Calculated properties

Compound, Space group, Case, observed, Theory, Result
MoWSeTe3, No. 156, "(0001) biaxial strain, ε = -0.75%", -, GLLB-SC, computed bandgap 0.99 eV
zirconium silicate, No. 216, -, ZrSiO4 (I41/amd): volume = 10.90 Å³/atom (diffraction), PBEsol, volume 23.4 Å³ per atom